Simulation summary

Ti2Te in #194
functional: MACE-MPA-0 (machine-learned potential)
remark: without LO-TO splitting
highest-frequency Γ mode without LO–TO splitting: 240 cm-1

GeBi2Te4 in #166, [1-100] axis strained by +1.5%, remaining dimensions unchanged
functional: r²SCAN+rVV10
remark: without LO-TO splitting
highest-frequency Γ mode without LO–TO splitting: 150 cm-1
experiment: unstrained GeBi2Te4 (R-3m): highest zone-centre phonon = 159.8 cm⁻¹ (single crystal, 4 K, Raman scattering)

SrGa4O7 in #15, [001] axis strained by +1.6%, remaining dimensions unchanged
functional: r2SCAN
remark: without LO-TO splitting
highest-frequency Γ mode without LO–TO splitting: 821 cm-1

CaPbWO6 in #149
functional: PET-MAD-S 1.6 (machine-learned potential)
remark: without LO-TO splitting
highest-frequency Γ mode without LO–TO splitting: 772 cm-1